Calculated properties

Cd7Se3Te4 (R3m, no. 160) was studied in MACE-MPA-0 (machine-learned potential), where its C44 equals 10.46 GPa, its Poisson's ratio from the Hill-averaged bulk and shear moduli equals 0.343, its polycrystalline longitudinal sound velocity equals 3.134 km/s, its polycrystalline transverse sound velocity equals 1.530 km/s and its Debye temperature ΘD from the average sound velocity equals 158.1 K.

La2AgSi (Fm-3m) was studied in GGA-PBEsol, where its C44 equals 27.25 GPa, its Poisson's ratio from the Hill-averaged bulk and shear moduli equals 0.359, its polycrystalline longitudinal sound velocity equals 3.665 km/s, its polycrystalline transverse sound velocity equals 1.718 km/s and its Debye temperature ΘD from the average sound velocity equals 195.8 K.

KTe2Ti (R3m, no. 160) was studied in PET-OMat-S (machine-learned potential), where its C44 equals 18.98 GPa, its Poisson's ratio from the Hill-averaged bulk and shear moduli equals 0.264, its polycrystalline longitudinal sound velocity equals 3.528 km/s, its polycrystalline transverse sound velocity equals 1.999 km/s and its Debye temperature ΘD from the average sound velocity equals 211.7 K.

MnFe2Co4Pt2 (P3m1) was studied in PET-OMat-S (machine-learned potential), where its C44 equals 16.41 GPa, its Poisson's ratio from the Hill-averaged bulk and shear moduli equals 0.402, its polycrystalline longitudinal sound velocity equals 4.199 km/s, its polycrystalline transverse sound velocity equals 1.701 km/s and its Debye temperature ΘD from the average sound velocity equals 246.2 K.

CrRu3 (Pm-3m, no. 221) (using the CrCo3 cell parameters) was studied in r2SCAN meta-GGA, where its C44 equals 513.6 GPa, its largest local magnetic moment (spin contribution) equals 0.031 μB, its Poisson's ratio from the Hill-averaged bulk and shear moduli equals 0.327, its polycrystalline longitudinal sound velocity equals 9.691 km/s, its polycrystalline transverse sound velocity equals 4.913 km/s and its Debye temperature ΘD from the average sound velocity equals 756.5 K.

Co3NbSi4 (R3, no. 146) was studied in PET-OMat-S (machine-learned potential), where its C44 equals 57.55 GPa, its Poisson's ratio from the Hill-averaged bulk and shear moduli equals 0.339, its polycrystalline longitudinal sound velocity equals 6.221 km/s, its polycrystalline transverse sound velocity equals 3.074 km/s and its Debye temperature ΘD from the average sound velocity equals 441.5 K.

HgAsP (P3m1) was studied in PET-OMat-S (machine-learned potential) (remark: doubtful: it relaxed to a cell whose proportions differ from the given one's by over 8%), where its C44 equals 0.92 GPa and its Poisson's ratio from the Hill-averaged bulk and shear moduli equals 0.243.

Ag3Ni6PdSn2 (P-3m1, no. 164) was studied in SevenNet-0 (machine-learned potential), where its C44 equals 17.72 GPa, its Poisson's ratio from the Hill-averaged bulk and shear moduli equals 0.441, its polycrystalline longitudinal sound velocity equals 4.015 km/s, its polycrystalline transverse sound velocity equals 1.306 km/s and its Debye temperature ΘD from the average sound velocity equals 182.2 K.

CoAg4Cu5 (P3m1) was studied in EAM (force field), where its C44 equals 27.53 GPa, its Poisson's ratio from the Hill-averaged bulk and shear moduli equals 0.376, its polycrystalline longitudinal sound velocity equals 4.104 km/s, its polycrystalline transverse sound velocity equals 1.832 km/s and its Debye temperature ΘD from the average sound velocity equals 253.6 K.

Ta6PdAu (P4/mmm) was studied in PET-OMAD-S (machine-learned potential), where its C44 equals 78.70 GPa and its Poisson's ratio from the Hill-averaged bulk and shear moduli equals 0.369.

Within PET-OMat-S (machine-learned potential), LuNiC2 (P4/nmm) is found to have a C44 of 63.32 GPa, a Poisson's ratio from the Hill-averaged bulk and shear moduli of 0.293, a polycrystalline longitudinal sound velocity of 5.425 km/s, a polycrystalline transverse sound velocity of 2.936 km/s and a Debye temperature ΘD from the average sound velocity of 438.4 K. Experiment gives LuNiC2 (monoclinic CDW superstructure, Cm) a Debye temperature of 500 K (single crystal, calorimetric, low temperature specific heat).

Within GGA-PBEsol, L12 Co3Ta (Pm-3m, no. 221) is found to have a C44 of 191.8 GPa, a Poisson's ratio from the Hill-averaged bulk and shear moduli of 0.268, a polycrystalline longitudinal sound velocity of 6.079 km/s, a polycrystalline transverse sound velocity of 3.424 km/s and a Debye temperature ΘD from the average sound velocity of 501.8 K.

Within PET-MAD-S 1.6 (machine-learned potential), Ag6CdGa (P4/mmm, no. 123) is found to have a C44 of 34.48 GPa, a Poisson's ratio from the Hill-averaged bulk and shear moduli of 0.375, a polycrystalline longitudinal sound velocity of 3.303 km/s, a polycrystalline transverse sound velocity of 1.477 km/s and a Debye temperature ΘD from the average sound velocity of 191.1 K.

Within SevenNet-0 (machine-learned potential), Co6NiPt (P4/nmm, no. 129) is found to have a C44 of 80.76 GPa, a Poisson's ratio from the Hill-averaged bulk and shear moduli of 0.360, a polycrystalline longitudinal sound velocity of 5.009 km/s, a polycrystalline transverse sound velocity of 2.340 km/s and a Debye temperature ΘD from the average sound velocity of 347.9 K.

CoF6W (R-3, no. 148) was studied in CHGNet 0.3.0 (machine-learned potential), where its C44 equals 18.20 GPa, its Poisson's ratio from the Hill-averaged bulk and shear moduli equals 0.335, its polycrystalline longitudinal sound velocity equals 3.015 km/s, its polycrystalline transverse sound velocity equals 1.503 km/s and its Debye temperature ΘD from the average sound velocity equals 205.9 K.

Within PET-OMat-S (machine-learned potential), Ti2AgAl3 (P63/mmc) is found to have a C44 of 57.72 GPa, a Poisson's ratio from the Hill-averaged bulk and shear moduli of 0.251, a polycrystalline longitudinal sound velocity of 6.501 km/s, a polycrystalline transverse sound velocity of 3.750 km/s and a Debye temperature ΘD from the average sound velocity of 487.4 K.